Simulation summary

* Ba2O6TaTl (space group Fm-3m, no. 225), +0.8% uniaxial strain along [001]: HSE06 (remark: without LO-TO splitting) ω_max(Γ) 820 cm-1
* BaMgNa2V2O8 (space group P-3): r2SCAN+D3(BJ)-ATM (remark: without LO-TO splitting) ω_max(Γ) 917 cm-1
* AgO4S (space group P-1, no. 2), +1.5% biaxial strain in the (010) plane: PBEsol (remark: without LO-TO splitting) ω_max(Γ) 1076 cm-1 [experiment: unstrained AgO4S (beta, monoclinic CuSO4-related, P21/c): highest zone-centre phonon = 1184 cm⁻¹ (powder, Raman spectroscopy)]
* MgO6Zn5 (space group P-3m1, no. 164): MACE-MPA-0 (machine-learned potential) (remark: without LO-TO splitting) ω_max(Γ) 530 cm-1
* ClF3H2Na2 (space group Pm, no. 6): HSE06 (remark: without LO-TO splitting) ω_max(Γ) 2459 cm-1
* BiLaRb2S4 (space group P2/m, no. 10): PBEsol (remark: without LO-TO splitting) ω_max(Γ) 253 cm-1
* BCaPt3 (space group P4mm, no. 99): PET-OMAD-S (machine-learned potential) (remark: without LO-TO splitting) ω_max(Γ) 620 cm-1
* Cd4Mg2SSe4Te (space group C2/m, no. 12), -2.25% biaxial strain in the (001) plane, other dimensions held: SevenNet-l3i5 (machine-learned potential) (remark: without LO-TO splitting) ω_max(Γ) 251 cm-1